- tetragonal MoRuN (space group I$\bar{4}$m2, tetragonal): PBE volume 11.9 Å³/atom
- trigonal HfZrSnS$_{6}$ (space group P3m1, trigonal): LDA volume 21.1 Å³/atom
- Ca2Pr3FeAl8 (space group R3m): PBE volume 22.7 Å³/atom
- TiZn (space group R-3m): PBEsol volume 15.1 Å³/atom
- Ag2TaNbO6 (space group R3): PBE volume 12.5 Å³/atom
- trigonal Ge$_{2}$InGaTe$_{5}$ (space group P3m1, trigonal): LDA volume 26.9 Å³/atom
- β-TaNO (space group P2$_{1}$/c, monoclinic): PET-MAD-S 1.6 (machine-learned potential) volume 10.7 Å³/atom; vs observed: volume = 10.66 Å³/atom (diffraction)
- tetragonal LiPN$_{2}$ (space group I$\bar{4}$2d, tetragonal), (001) in-plane biaxial strain of -1.5%: PBE volume 9.4 Å³/atom; vs observed: unstrained LiPN2 (I-42d): volume = 9.31 Å³/atom (diffraction)